Calculated properties

r2SCAN gives Rh2BaB2 (I4/mmm, No. 139) an α_a (300 K) of 5.9 ppm/K, an axial thermal expansivity (1/b)(db/dT) at 300 K of 5.9 ppm/K and an axial thermal expansivity α_c at 300 K of 14.7 ppm/K.

r2SCAN predicts that Mg2SnSiN4 (I-42m) has an α_a (300 K) of 3.7 ppm/K, an axial thermal expansivity (1/b)(db/dT) at 300 K of 3.7 ppm/K and an axial thermal expansivity α_c at 300 K of 4.7 ppm/K.

r2SCAN predicts that Nb3TaLi4O12 (R3, No. 146) has an α_a (300 K) of 16.0 ppm/K, an axial thermal expansivity (1/b)(db/dT) at 300 K of 16.0 ppm/K and an axial thermal expansivity α_c at 300 K of 4.6 ppm/K.

r2SCAN+rVV10 predicts that 3R-tungsten disulphide has an α_a (300 K) of 5.5 ppm/K, an axial thermal expansivity (1/b)(db/dT) at 300 K of 5.5 ppm/K and an axial thermal expansivity α_c at 300 K of 9.9 ppm/K.

r2SCAN+rVV10 gives tetragonal ferrous sulfide an α_a (300 K) of 10.6 ppm/K, an axial thermal expansivity (1/b)(db/dT) at 300 K of 10.6 ppm/K and an axial thermal expansivity α_c at 300 K of 17.6 ppm/K. As measured, FeS (pyrrhotite) has a linear thermal expansion coefficient of 31.5 10⁻⁶/K (in the basal plane, 298 K) and a linear thermal expansion coefficient of 0.6 10⁻⁶/K (along c, 298 K).

r2SCAN gives Ga2Mo2C (P6_3/mmc, No. 194) an α_a (300 K) of 8.8 ppm/K, an axial thermal expansivity (1/b)(db/dT) at 300 K of 8.8 ppm/K and an axial thermal expansivity α_c at 300 K of 5.6 ppm/K.

r2SCAN gives Al10MgO16 (R3m, No. 160) an α_a (300 K) of 5.2 ppm/K, an axial thermal expansivity (1/b)(db/dT) at 300 K of 5.2 ppm/K and an axial thermal expansivity α_c at 300 K of 4.7 ppm/K.

r2SCAN gives Nb2C (niobium subcarbide) (P-3m1, No. 164) an α_a (300 K) of 5.2 ppm/K, an axial thermal expansivity (1/b)(db/dT) at 300 K of 5.2 ppm/K and an axial thermal expansivity α_c at 300 K of 3.5 ppm/K. As measured, Nb2C (phase not stated) has a linear thermal expansion coefficient of 7 10⁻⁶/K (285 to 463 K) and a linear thermal expansion coefficient of 8.7 10⁻⁶/K (along c).

r2SCAN gives Mg2Pt (I4/mcm) an α_a (300 K) of 13.5 ppm/K, an axial thermal expansivity (1/b)(db/dT) at 300 K of 13.5 ppm/K and an axial thermal expansivity α_c at 300 K of 9.2 ppm/K.

r2SCAN gives barium tetragermanate-type BaSi4O9 (P321, No. 150) an α_a (300 K) of 5.0 ppm/K, an axial thermal expansivity (1/b)(db/dT) at 300 K of 5.0 ppm/K and an axial thermal expansivity α_c at 300 K of 4.1 ppm/K.

r2SCAN predicts that sinoite (disilicon dinitride oxide) has an α_a (300 K) of -0.5 ppm/K, an axial thermal expansivity (1/b)(db/dT) at 300 K of 2.2 ppm/K and an axial thermal expansivity α_c at 300 K of 1.7 ppm/K. Measurements on Si2ON2 (Cmc21) find a linear thermal expansion coefficient of 4.3 10⁻⁶/K (ceramic, 298 to 1273 K) and a linear thermal expansion coefficient of 3.55 10⁻⁶/K (polycrystal, 100% dense, 293 to 1073 K, differential dilatometry).

r2SCAN gives Sn3Zr5B (P6_3/mcm, No. 193) an α_a (300 K) of 7.4 ppm/K, an axial thermal expansivity (1/b)(db/dT) at 300 K of 7.4 ppm/K and an axial thermal expansivity α_c at 300 K of 9.1 ppm/K.

r2SCAN gives Zr3AlN (Cmcm) an α_a (300 K) of 4.6 ppm/K, an axial thermal expansivity (1/b)(db/dT) at 300 K of 9.6 ppm/K and an axial thermal expansivity α_c at 300 K of 6.0 ppm/K.

r2SCAN predicts that CaSnO3 (calcium tin oxide) (Pnma, No. 62) has an α_a (300 K) of 2.2 ppm/K, an axial thermal expansivity (1/b)(db/dT) at 300 K of 9.7 ppm/K and an axial thermal expansivity α_c at 300 K of 12.1 ppm/K.

r2SCAN+rVV10 gives black phosphorus (Cmce, No. 64) an α_a (300 K) of 4.4 ppm/K, an axial thermal expansivity (1/b)(db/dT) at 300 K of 9.7 ppm/K and an axial thermal expansivity α_c at 300 K of 8.0 ppm/K. In the lab, it shows a linear thermal expansion coefficient of 8.47 10⁻⁶/K (A17 orthorhombic, 298 to 750 K, synchrotron powder XRD) and a linear thermal expansion coefficient of 6.72 10⁻⁶/K (A17 orthorhombic, along c, 298 to 750 K, synchrotron powder XRD).

r2SCAN predicts that Ta4N5 (I4/m) has an α_a (300 K) of 6.7 ppm/K, an axial thermal expansivity (1/b)(db/dT) at 300 K of 6.7 ppm/K and an axial thermal expansivity α_c at 300 K of 3.2 ppm/K.